DFT results

| crystal | symmetry | case | method | remark | result | lab value |
|---|---|---|---|---|---|---|
| La4IrO7 | No. 12 | under an applied pressure of 4 GPa | DFT-r2SCAN | - | density of states within about 0.4 eV of the Fermi level 0.207 states/eV per atom | - |
| LaYO3 | No. 148 | - | DD-r²SCANH | - | computed smallest direct gap 6.813 eV | - |
| AlGaPbBr6 | No. 146 | under uniaxial strain of -0.5% in the [11-20] direction | r²SCAN+D3(BJ) | - | hole mass (harmonic mean over directions) 1.188 m_e; energy relative to the unstrained cell 0.056 meV/atom; uniaxial stress, positive in tension -0.069 GPa | - |
| Au2GaPb2 | Cmc21 | -1.5% uniaxial strain along [100] | DFT-r2SCAN | - | density of states within about 0.2 eV of the Fermi level 0.277 states/eV per atom; energy relative to the unstrained cell 0.918 meV/atom; uniaxial stress, positive in tension -0.801 GPa | - |
| Cd4La3YPd8 | R-3m | - | DFT-r2SCAN | - | density of states within about 0.4 eV of the Fermi level 0.452 states/eV per atom | - |
| WHf2S4Se2 | No. 156 | - | HSE06+D3(BJ) | - | density of states within about 0.2 eV of the Fermi level 0.133 states/eV per atom | - |
| Sr4BaO5 | No. 87 | - | DFT-r2SCAN | - | computed smallest direct gap 3.072 eV | - |
| TaCo2 | No. 65 | - | WC | doubtful: it includes the strain energy of another functional's geometry | energy of formation -0.3 eV/atom | - |
| CrAl4 | No. 87 | non-spin-polarized | DFT (LDA) | - | density of states within about 0.4 eV of the Fermi level 0.569 states/eV per atom | - |
| TaMn4Au | F-43m | - | DFT (LDA) | - | net moment 0.0 μB/atom | - |
| C18H8N4O2 | No. 12 | under an applied pressure of 4 GPa | DFT (LDA) | doubtful | mean electron mass 1.03 m_e | - |
| Fe2ZrSn2 | No. 139 | - | DFT (LDA) | - | net moment 1.0 μB/atom | - |
| X2 phase Y2SiO5 | - | -1% (001) biaxial strain | r²SCANh | - | computed band gap 6.3 eV | unstrained Y2SiO5 (C2/c): optical gap = 6.69 eV (8 K) |
| ZrSn3S5Te3 | No. 156 | under an applied pressure of 1 GPa | r²SCAN+D3(BJ) | - | volume 25 Å³/atom | - |
| TiMoTaSe6 | No. 156 | - | rVV10 | - | lowest optical phonon at the zone centre (negative if imaginary) 21.10 cm⁻¹ | - |
| TaRh6Al5 | No. 65 | - | DFT-PBEsol | - | energy of formation -0.9 eV/atom | - |
| Sc6Al2O | No. 225 | - | PET-OMat-S (machine-learned potential) | - | volume 19 Å³/atom | - |
| CoPdTi2 | No. 6 | - | DFT-PBEsol | - | mean distance from the Co site to its 12 nearest neighbours 2.723 Å | - |
| Ag2GeSSe2 | No. 36 | - | r²SCAN+rVV10 | - | computed smallest direct gap 0.689 eV | - |
| PuTl3 | No. 221 | - | DFT (LDA) | - | elastic Debye temperature 168.7 K | - |
| La2YBiSb | No. 26 | - | DFT-r2SCAN | - | volume 33 Å³/atom | - |
| C8H10 | No. 61 | -4.5% (100) biaxial strain | r²SCAN+D3(BJ) | without LO-TO splitting | top optical phonon 3421 cm-1 | - |
| CoSnNi6 | No. 123 | - | DFT-r2SCAN | - | net moment 0.6 μB/atom | - |
| HfPt2NiGe2 | No. 115 | - | DFT (LDA) | doubtful: it includes the strain energy of another functional's geometry | energy of formation -0.5 eV/atom | - |
| Zr3O | No. 182 | +1% (0001) biaxial strain | DFT-PBEsol | - | computed band gap 0.0 eV | - |
| InScGe2O7 | No. 5 | constrained to the YScGe2O7 lattice | DFT-HSE06 | - | computed band gap 4.5 eV | - |
| LaCoZn3 | No. 221 | - | DFT-r2SCAN | - | density of states within about 0.2 eV of the Fermi level 0.636 states/eV per atom; spin polarisation near the Fermi level -2.74 %; largest spin moment on one atom 1.086 μB | - |
| Co2SeS | No. 164 | - | SOGGA | - | density of states within about 0.4 eV of the Fermi level 0.975 states/eV per atom | - |
| TaGeW2Si2 | Amm2 | - | DFT-r2SCAN | - | energy of formation 0.2 eV/atom | - |
| Zr2Pt2Se5Te3 | No. 6 | - | r²SCAN+rVV10 | - | lattice constant a 6.292 Å; lattice constant b 3.828 Å; lattice constant c 12.59 Å; density 7.403 g/cm³; mean distance to the nearest neighbour 2.607 Å; β of the conventional cell 92.78 ° | - |
| Na2NiH4 | No. 139 | - | DFT-HSE06 | doubtful | shear modulus (Hill average) 26.05 GPa; Young's modulus (Hill average) 63.80 GPa; elastic constant C11 90.89 GPa; elastic constant C12 22.76 GPa; Poisson's ratio (Hill average) 0.224; longitudinal speed of sound in a polycrystal 5.256 km/s | - |
| ScIn3AlN5 | No. 44 | - | mBJ | - | mean electron mass 0.24 m_e | - |